lanthanum tantalate (No. 33) by HSEsol → ion-clamped dielectric constant 4.44, lowest Γ-point optical vibrational wavenumber 44 1/cm, maximum zone-center phonon frequency with LO-TO splitting 909 1/cm, mean polar phonon frequency 128 1/cm [observed: LaTaO4 (monoclinic P21/c): electronic permittivity = 4.63 (ceramic, 300 K, infrared reflectivity fit)]
yttrium trifluoride (No. 221) by DFT-r2SCAN → mass per unit volume 2.94 g/cc, cohesion energy 6.06 eV per atom [observed: YF3 (Pnma): density = 5.069 g/cm³, cohesive energy = 6.14 eV per atom (heats of formation)]